First-principles data

Within r2SCAN, Sr2Cu3O4Cl2 (I4/mmm, tetragonal) is found to have a bulk modulus of 64 GPa. MgVF4 (I41md, tetragonal) was studied in r²SCAN+U, where its density equals 3.58 g/cm³ and its energy above competing phases equals 5 meV/atom. Within r²SCAN+rVV10, KHoS2 (R-3m, rhombohedral) is found to have a volume of 25.1 Å³/atom. As measured, it has a volume of 25.39 Å³/atom (303 K, diffraction). Within r²SCAN+rVV10, NaSbO2(OH)2 (Fdd2, orthorhombic) is found to have a shear modulus of 63 GPa and a Young's modulus of 159 GPa. Within r²SCAN+U, LiInCr4O8 (F-43m, cubic) is found to have a swelling with the Li, against the emptied crystal of 0.8 %, a mean voltage for removing all the Li of 4.68 V, a mean binding energy of the Li of 4.68 eV per atom, an energy above rivals with all the Li removed of 95 meV per atom and an energy above rivals once emptied of Li of 95 meV per atom. Within HSE06, LiZnNiF6 (Cmm2, orthorhombic) is found to have a band gap by HSE06 of 1.66 eV. Within PBE, LiBe3F7 (R3, rhombohedral) is found to have a calculated band gap of 7.42 eV. Within PBE0, potassium hexafluorobismuthate(V) (I4/m, tetragonal) is found to have a volume of 25.2 Å³/atom. When KBiF6 (P-4c2) is measured, the volume is 17.33 Å³/atom (diffraction). Within r2SCAN, AcRu2As2 (I4/mmm, tetragonal) is found to have a net moment of 0.00 μB/atom. Within r2SCAN, LaAu2Sn2 (P4/nmm, tetragonal) is found to have a density of 10.43 g/cm³, an energy above competing phases of -11 meV/atom, a cohesive energy of 4.12 eV/atom and a states at Fermi level of 0.40 per eV per atom. YbMgSn (Pnma) was studied in r2SCAN, where its density equals 6.73 g/cm³, its energy above competing phases equals 14 meV/atom, its cohesive energy equals 2.95 eV/atom and its states at Fermi level equals 0.62 per eV per atom. MgHf4OsRh4 (R-3m) was studied in PBE, where its density equals 13.03 g/cm³, its energy above competing phases equals 12 meV/atom, its cohesive energy equals 6.65 eV/atom and its states at Fermi level equals 0.52 per eV per atom. Within r2SCAN, Y2PtSi2 (P63/mmc, hexagonal) is found to have a net moment of 0.08 μB/atom. Within r²SCAN+U, LiFeO2 (Pbcn) is found to have a largest atomic moment of 3.93 μB, a magnetisation of 0.00 T and a lead of parallel spins over the best other order of -220 meV per magnetic atom. In experiments on LiFeO2 (tetragonal, I41/amd), the ordered moment is 4.5 μB (for Fe, 77 K). Within the Hubbard-I limit (on PBEsol, with multiplets scaled to measurement), Ce2Ir5B2 (R-3m, rhombohedral) is found to have a f ion's valence in the Hubbard-I limit of 3 and an energy to bring an electron from the filled bands into the f shell, in the Hubbard-I limit of 3.8 eV. Within r²SCAN+D4, ordered AuTe0.5S0.5 (Pmn21, orthorhombic) is found to have a volume of 26.0 Å³/atom. Sc2H (P-6m2, hexagonal) was studied in PBE, where its energy of formation equals -0.32 eV/atom. Within r²SCAN+U, CsMnAlF6 (Imma) is found to have a largest atomic moment of 4.23 μB, a magnetisation of 0.00 T and a lead of parallel spins over the best other order of -7 meV per magnetic atom. CuMn2S4 (Fd-3m, cubic) was studied in r2SCAN, where its net moment equals 1.00 μB/atom. Cu5Au2O8 (Immm, orthorhombic) was studied in r2SCAN, where its largest atomic moment equals 0.66 μB and its size of the spin polarisation at Fermi level equals 98 %. Within PBE, Cs3Mn6Te8 (C2) is found to have a density of 4.69 g/cm³, a cohesive energy of 3.13 eV/atom and a states at Fermi level of 0.63 per eV per atom. Within HSE06, high-pressure clinoenstatite (MgSiO3) (C2/c) is found to have a net moment of 0.00 μB/atom. RbFe2TaS4 (Cm, monoclinic) was studied in r²SCAN+rVV10, where its spin polarisation of a current along its best direction equals 0.0 %, its largest altermagnetic splitting equals 0.00 eV, its mean altermagnetic splitting equals 0.000 eV and its lead of the best altermagnetic order over the best other equals -4.7 meV per magnetic atom. Within r2SCAN, ErPd2Sn (Fm-3m) is found to have a density of 11.00 g/cm³, an energy above competing phases of -27 meV/atom and a states at Fermi level of 0.44 per eV per atom.